Calculated properties

potassium zinc indium chloride KZnInCl4 in P2_1/m
functional: r²SCAN+rVV10
gap slope with pressure: -84.1 meV/GPa
theoretical gap slope with log volume: 1.36 eV
theoretical least direct gap slope with log volume: 1.78 eV
hydrostatic bulk modulus: 16.2 GPa

CdIn2GeAs4 in I-42m
functional: r²SCAN+rVV10
gap slope with pressure: 89.3 meV/GPa
theoretical gap slope with log volume: -5.51 eV
theoretical least direct gap slope with log volume: -5.51 eV
hydrostatic bulk modulus: 61.7 GPa

GeSF2 in Pnna
functional: r²SCAN+rVV10
gap slope with pressure: -140 meV/GPa
theoretical gap slope with log volume: 1.56 eV
theoretical least direct gap slope with log volume: 1.56 eV
hydrostatic bulk modulus: 11.2 GPa

goethite (iron oxyhydroxide) in Pnma
functional: r²SCAN+U
gap slope with pressure: -11.4 meV/GPa
theoretical gap slope with log volume: 1.37 eV
theoretical least direct gap slope with log volume: 1.37 eV
log moment slope with log volume: 0.05
hydrostatic bulk modulus: 120 GPa
observed: bulk modulus = 112.3 GPa (powder, energy-dispersive XRD in a multi-anvil press to 7.5 GPa)

GdCd4O(BO3)3 in Cm
functional: DFT-r2SCAN
gap slope with pressure: 31.7 meV/GPa
theoretical gap slope with log volume: -3.95 eV
theoretical least direct gap slope with log volume: -4.66 eV
log moment slope with log volume: 0.02
hydrostatic bulk modulus: 125 GPa

CaGaAlSe4 in P4/nbm
functional: r²SCAN+rVV10
gap slope with pressure: -13.0 meV/GPa
theoretical gap slope with log volume: 0.51 eV
theoretical least direct gap slope with log volume: 0.77 eV
hydrostatic bulk modulus: 38.8 GPa

Eu2GeSe4 in P2_1/m
functional: r²SCAN+rVV10
gap slope with pressure: -23.7 meV/GPa
theoretical gap slope with log volume: 0.88 eV
theoretical least direct gap slope with log volume: 0.52 eV
log moment slope with log volume: 0.00
hydrostatic bulk modulus: 37.2 GPa

ZnSb2O3Cl2 in Pnma
functional: r²SCAN+rVV10
gap slope with pressure: -34.6 meV/GPa
theoretical gap slope with log volume: 1.13 eV
theoretical least direct gap slope with log volume: 1.06 eV
hydrostatic bulk modulus: 32.8 GPa

GeVF5 in C2/c
functional: r²SCAN+U
gap slope with pressure: -34.4 meV/GPa
theoretical gap slope with log volume: 0.81 eV
theoretical least direct gap slope with log volume: 0.20 eV
log moment slope with log volume: 0.04
hydrostatic bulk modulus: 23.5 GPa

silver manganese indium sulfide AgMn2InS4 in I-42m
functional: DFT-r2SCAN
gap slope with pressure: 28.0 meV/GPa
theoretical gap slope with log volume: -1.68 eV
theoretical least direct gap slope with log volume: -1.68 eV
log moment slope with log volume: 0.22
hydrostatic bulk modulus: 60.0 GPa

barium lanthanum cobalt sulfide BaLa2CoS5 in I4/mcm
functional: DFT-r2SCAN
gap slope with pressure: -35.6 meV/GPa
theoretical gap slope with log volume: 2.23 eV
theoretical least direct gap slope with log volume: 1.68 eV
log moment slope with log volume: 0.14
hydrostatic bulk modulus: 62.7 GPa

Bi6GeSe10 in R-3m
functional: r²SCAN+rVV10
gap slope with pressure: -137 meV/GPa
theoretical gap slope with log volume: 4.51 eV
theoretical least direct gap slope with log volume: 4.51 eV
hydrostatic bulk modulus: 32.9 GPa

vanadyl molybdate (VMoO5) in Cm
functional: r²SCAN+U+rVV10
gap slope with pressure: -15.2 meV/GPa
theoretical gap slope with log volume: 1.24 eV
theoretical least direct gap slope with log volume: 0.86 eV
log moment slope with log volume: 0.03
hydrostatic bulk modulus: 81.7 GPa

Ni2ScSbO6 in R3
functional: r²SCAN+U
gap slope with pressure: 21.6 meV/GPa
theoretical gap slope with log volume: -4.12 eV
theoretical least direct gap slope with log volume: -4.13 eV
log moment slope with log volume: 0.08
hydrostatic bulk modulus: 191 GPa

barium manganese tantalum oxide Ba2MnTaO6 in I4/mmm
functional: r²SCAN+U
gap slope with pressure: -26.0 meV/GPa
theoretical gap slope with log volume: 3.62 eV
theoretical least direct gap slope with log volume: 2.93 eV
log moment slope with log volume: 0.20
hydrostatic bulk modulus: 139 GPa

Tb3SbO7 in Cmcm
functional: DFT-r2SCAN
remark: 4f levels left out
gap slope with pressure: 30.5 meV/GPa
theoretical gap slope with log volume: -5.28 eV
theoretical least direct gap slope with log volume: -5.69 eV
hydrostatic bulk modulus: 173 GPa

strontium palladium fluoride SrPdF6 in R-3
functional: DFT-r2SCAN
gap slope with pressure: -20.0 meV/GPa
theoretical gap slope with log volume: 0.39 eV
theoretical least direct gap slope with log volume: 0.00 eV
hydrostatic bulk modulus: 19.4 GPa

Y2AgP2O in C2/m
functional: DFT-r2SCAN
gap slope with pressure: -40.6 meV/GPa
theoretical gap slope with log volume: 3.71 eV
hydrostatic bulk modulus: 91.4 GPa

potassium iron oxide K14Fe4O13 in P2_1/c
functional: r²SCAN+U
gap slope with pressure: 76.8 meV/GPa
theoretical gap slope with log volume: -3.49 eV
theoretical least direct gap slope with log volume: -3.50 eV
log moment slope with log volume: 0.06
hydrostatic bulk modulus: 45.4 GPa

C3H4Cl2CuN2S in P2_1/c
functional: r²SCAN+rVV10
gap slope with pressure: -18.2 meV/GPa
theoretical gap slope with log volume: 0.32 eV
theoretical least direct gap slope with log volume: 0.54 eV
log moment slope with log volume: 0.03
hydrostatic bulk modulus: 17.3 GPa

ordered Sn0.125Ge0.875Te in R3m
functional: r²SCAN+rVV10
gap slope with pressure: -120 meV/GPa
theoretical gap slope with log volume: 4.13 eV
hydrostatic bulk modulus: 34.4 GPa

potassium lithium cerium sulfide KLiCeS3 in P2_1/m
functional: r²SCAN+rVV10
gap slope with pressure: 22.8 meV/GPa
theoretical gap slope with log volume: -0.63 eV
theoretical least direct gap slope with log volume: -0.62 eV
hydrostatic bulk modulus: 27.6 GPa

CaAl2TiO6 in C2/c
functional: DFT-r2SCAN
gap slope with pressure: 19.3 meV/GPa
theoretical gap slope with log volume: -2.07 eV
theoretical least direct gap slope with log volume: -2.38 eV
hydrostatic bulk modulus: 107 GPa

strontium magnesium vanadium fluoride SrMg2VF8 in Cmmm
functional: r²SCAN+U
gap slope with pressure: 9.5 meV/GPa
theoretical gap slope with log volume: -0.85 eV
theoretical least direct gap slope with log volume: -0.90 eV
log moment slope with log volume: 0.01
hydrostatic bulk modulus: 89.7 GPa